Calculated properties

According to DFT-HSE06, MgAg<sub>2</sub>SiTe<sub>4</sub> (I-42m) has a theoretical direct gap E<sub>g</sub>,dir of 1.427 eV.
At the DFT-HSE06 level, Ti<sub>2</sub>ZrVGe<sub>2</sub> (P-4m2) shows a cell volume per atom of 17 Å3/atom.
According to HISS, HfTi2 (P6/mmm) (remark: without LO-TO splitting) has a highest Γ-point phonon frequency of 198 cm^-1.
According to TM, Ba<sub>2</sub>SrTe<sub>3</sub> (P-3m1) has a theoretical band gap E<sub>g</sub> of 1.6 eV.
At the r²SCAN+SOC level, CaZr<sub>2</sub>Ir<sub>2</sub> (Fmmm) shows an electronic DOS in a window of about ±0.4 eV centered on the Fermi energy of 0.613 states/eV per atom.
According to DFT-HSE06, Fe3CoNi2Zn2N2 (Fmmm) has an electronic DOS in a window of about ±0.4 eV centered on the Fermi energy of 0.192 states/eV per atom, a spin polarisation in the vicinity of the Fermi level of -33.59 % and a largest local spin magnetic moment μ<sub>spin</sub> of 2.923 μB.
According to DFT-r2SCAN, CsRb<sub>2</sub>Au<sub>3</sub>P<sub>2</sub> (R-3m) has a theoretical density of 6.607 g/cc, a mean distance to the closest neighbouring atom of 2.836 Å, an a of 6.424 Å, a unit-cell parameter c of 20.18 Å and an avg. NN distance at the P site (3 neighbors) of 2.397 Å.
According to DFT (LDA), kesterite AgCuZnSnSe<sub>4</sub> (remark: doubtful: it includes the strain energy of another functional's geometry) has an E<sub>form</sub> of -0.3 eV per atom.
At the DFT-HSE06 level, GaAlB<sub>2</sub>N<sub>4</sub> (R3m) (under 9 GPa) shows a theoretical direct gap E<sub>g</sub>,dir of 5.207 eV.
According to DFT-HSE06, CsZnTlF<sub>4</sub> (I4mm) (uniaxially strained by +2% along [001]) has a theoretical direct gap E<sub>g</sub>,dir of 5.667 eV.
According to PET-MAD-S 1.6 (machine-learned potential), Ag<sub>2</sub>ZnPbTe<sub>4</sub> (I-42m) (remark: without LO-TO splitting) has a highest Γ-point phonon frequency of 188 cm^-1.
According to DFT-r2SCAN, Li<sub>2</sub>HgSnSeTe<sub>3</sub> (Cm) has a cell volume per atom of 31 Å3/atom.
According to SevenNet-0 (machine-learned potential), LiIn3Sb2Te2 (P-4m2) has a min. optical phonon freq. at Γ (imag. as negative) of 31.81 cm^-1.
Experimentally, Mo (Im-3m) has a volume of 15.59 Å³/atom (diffraction). According to DFT-PBEsol, bcc Mo has a cell volume per atom of 15 Å3/atom.
According to DFT-PBEsol, Ba<sub>3</sub>MoO<sub>6</sub> (C2/m) ((010)-plane biaxial strain: +2%) has an energy relative to the unstrained structure of 6.293 meV/atom and an average in-plane stress (σ<sub>xx</sub> + σ<sub>yy</sub>)/2 (tensile > 0) of 2.951 GPa.
According to Stillinger-Weber (force field), Cd3Hg2S5 (R3m) (-3% uniaxial strain along [0001], other dimensions held) has an energy relative to the unstrained structure of 8.403 meV/atom and a tension-positive uniaxial stress of -3.643 GPa.
According to BLYP, Al<sub>2</sub>BiSbO<sub>8</sub> (Cmmm) has a cell volume per atom of 12 Å3/atom.
According to DFT-PBEsol, VPd<sub>2</sub> (Immm) (uniaxially strained by -2.4% along [001]) (remark: without LO-TO splitting) has a highest Γ-point phonon frequency of 238 cm^-1.
According to DFT-HSE06, Ca<sub>3</sub>CuAg<sub>2</sub> (P4/mmm) has an E<sub>form</sub> of -0.2 eV per atom.
At the DFT-HSE06 level, PdSeO<sub>3</sub> (P2<sub>1</sub>/m) ((001)-plane biaxial strain: -2.4%) shows a theoretical direct gap E<sub>g</sub>,dir of 3.039 eV.
According to DFT-r2SCAN, CaAl<sub>2</sub>B<sub>2</sub>O<sub>7</sub> (R32) has a static dielectric constant κ of 5.
At the DFT-HSE06 level, W<sub>3</sub>Co (Pm-3n) (same cell size and shape as V<sub>3</sub>Co) shows a net magnetization of 0.6 μ_B/atom.
According to MACE-MPA-0+D3(BJ) (machine-learned potential), InB2AlN4 (I-4) (remark: without LO-TO splitting) has a highest Γ-point phonon frequency of 766 cm^-1.
According to SG4, AcLuO2Se (C2/m) (remark: doubtful: it includes the strain energy of another functional's geometry) has an alloy formation enthalpy from the P-3m1 parent compounds Ac<sub>2</sub>O<sub>2</sub>Se and Lu<sub>2</sub>O<sub>2</sub>Se of 58.62 meV/atom.
At the optB88-vdW level, LaIr<sub>3</sub>Ge<sub>2</sub> (P6/mmm) shows an electronic DOS in a window of about ±0.2 eV centered on the Fermi energy of 0.358 states/eV per atom.
According to HSE06+BSE, HfZrO<sub>4</sub> (I-4m2) ((001)-plane biaxial strain: -0.75%) has a binding energy E<sub>b</sub> of the lowest-energy direct exciton of 0.601 eV, an E<sub>opt</sub> (first bright exciton) of 5.421 eV and a n at 589 nm including e–h interaction of 2.111.
According to LAK, PtSi (Cmcm) has an electronic DOS in a window of about ±0.2 eV centered on the Fermi energy of 0.253 states/eV per atom and a Fermi velocity averaged over the Fermi surface of 5.580 10⁵ m/s.
According to DFT-PBEsol, LaIrPt (P-6m2) has an E<sub>form</sub> of -0.7 eV per atom.
At the LAK level, In<sub>2</sub>Al<sub>2</sub>NSb<sub>3</sub> (R3m) shows an electronic DOS in a window of about ±0.2 eV centered on the Fermi energy of 0.127 states/eV per atom.
At the optB86b-vdW level, La<sub>2</sub>TeSeF<sub>2</sub> (Amm2) shows a theoretical band gap E<sub>g</sub> of 0.8 eV.
At the optB88-vdW level, Sn<sub>3</sub>Ge<sub>2</sub>C (I-4m2) (uniaxially strained by -1% along [001]) shows a theoretical band gap E<sub>g</sub> of 0.0 eV.
At the DFT (LDA) level, MgHfZn<sub>2</sub> (Fm-3m) (same cell size and shape as MgTiZn<sub>2</sub>) shows a theoretical band gap E<sub>g</sub> of 0.0 eV.